First-principles data

Na3CdH5 in I4/mcm | HISS | theoretical direct gap E_g,dir: 5.027 eV
Ti2MoSn in Ama2 | hybrid DFT (HSE06) | theoretical band gap E_g: 0.00 eV
Ba2SrS3 in P-3m1 | r2SCAN0 | theoretical band gap E_g: 4.07 eV
stannite Ag2CdSnSe4, +1.5% biaxial strain in the (110) plane | PET-OMat-S (machine-learned potential) (remark: without LO-TO splitting) | ω_max(Γ): 207 cm⁻¹
InGa2AlAs4 in R3m | PET-MAD-S 1.6 (machine-learned potential) (remark: without LO-TO splitting) | ω_max(Γ): 370 cm⁻¹
BaMg2Au2 in I4/mmm | DFT (PBEsol) | volume per atom: 24.5 Å^3/atom
HfGa2Al in I4/mmm | hybrid DFT (HSE06) | Debye temperature from elastic wave velocities: 405.6 K
Pt3S8 in R-3 | r2SCAN-L | electronic density of states near the Fermi level (within about 0.4 eV): 0.489 states/eV per atom
CoSb2-type IrN2, -1.2% biaxial strain in the (010) plane | HISS | theoretical band gap E_g: 1.73 eV
Ag2CuPSe4 in I-4 | DFT (r2SCAN) (remark: without LO-TO splitting) | ω_max(Γ): 366 cm⁻¹
BaMgLi2V2O8 in P-3 | hybrid DFT (HSE06) | mass per unit volume: 3.961 g/cm³ | average nearest-neighbor distance: 1.848 Å | lattice parameter a: 5.227 Å | lattice parameter c: 7.184 Å | mean distance d_avg of the 4 nearest atoms from the Li site: 1.993 Å
Zn5SeTe4 in Imm2 | r2SCAN0 | theoretical band gap E_g: 2.99 eV
In2ScAlAs4 in R3m | DFT (r2SCAN) | mass per unit volume: 4.623 g/cm³ | average nearest-neighbor distance: 2.567 Å | lattice parameter a: 4.230 Å | lattice parameter c: 41.80 Å | mean distance d_avg of the 4 nearest atoms from the Sc site: 2.620 Å
RbLi2InBr4Cl2 in P-1 | HLE16 | ⟨ε_∞⟩: 2.387 | mean long-wavelength refractive index: 1.545
OsPdAs in F-43m | DFT (PBEsol) | formation energy from the elements: 0.14 eV per atom
RuPtGa2 in P4/mmm | DFT (LDA) | formation energy from the elements: -0.52 eV per atom
Au3Zn in P-6m2 | DFT (r2SCAN) | resistivity–mean free path product in the basal plane: 8.955 10⁻¹⁶ Ω m² | (ρλ)_c: 11.65 10⁻¹⁶ Ω m²
Ba2IrZnN in P4/mmm, +2% uniaxial strain along [110], other dimensions held | MACE-MPA-0 (machine-learned potential) (remark: without LO-TO splitting) | ω_max(Γ): 452 cm⁻¹
Ba3CaO4 in Pm-3m | DFT (r2SCAN) (remark: doubtful: two programs disagree under PBEsol) | mixing enthalpy with respect to Fm-3m BaO and Fm-3m CaO: 128.6 meV atom⁻¹
CdZn3SeTeS2 in Pmm2 | GLLB-SC (remark: doubtful) | hole effective mass (harmonic mean over directions): 0.318 mₑ
K2MgGeS4 in I-42m | PET-MAD-S 1.6 (machine-learned potential) | isotropic shear modulus μ (Hill approximation): 16.53 GPa | Young's modulus E in the Hill approximation: 41.62 GPa | c11: 52.30 GPa | c12: 12.96 GPa | c13: 10.59 GPa | c33: 93.65 GPa
BiInS3 in P2_1/m | hybrid DFT (HSE06) | theoretical band gap E_g: 1.98 eV [observed: BiInS3 (Pnma): band gap 1.3 eV (film, 500 nm, optical absorption)]
TaVWRu in P4mm, -1.5% uniaxial strain along [110] | rev-vdW-DF2 | volume per atom: 15.0 Å^3/atom
ZrV3 in Fm-3m, on the lattice of TiV3 | DFT (PBEsol) | lowest optical phonon frequency at Γ (imaginary shown as negative): 169.7 cm⁻¹
ZnS in P3m1, +3.6% shear strain between [0001] and [1-100] | DFT (LDA) | theoretical direct gap E_g,dir: 1.861 eV [observed: ZnS (sphalerite, F-43m): band gap 3.8 eV (p-type)]
Zr2AgAuZn2 in P-6m2 | DFT (PBEsol) | bulk modulus B_0: 127 GPa
BaSr2Te3 in P-3m1 | DFT (PBEsol) | volume per atom: 37.9 Å^3/atom
Mo3WN2 in Pmm2, +1% uniaxial strain along [001] | DFT (PBEsol) | lowest optical phonon frequency at Γ (imaginary shown as negative): 133.1 cm⁻¹
BSi2As in I-42d, +1.5% biaxial strain in the (001) plane, other dimensions held | r2SCAN+rVV10 | theoretical band gap E_g: 0.25 eV
CsZnAs in P63/mmc | WC | hole effective mass (harmonic mean over directions): 0.075 mₑ
HgBe4Se4Te in Imm2 | DFT (r2SCAN) | formation energy from the elements: -0.65 eV per atom
PtCo4Pd in P2/m, on the lattice of MnCo4Pd | PBEsol+SOC | net magnetic moment μ: 1.23 μB/atom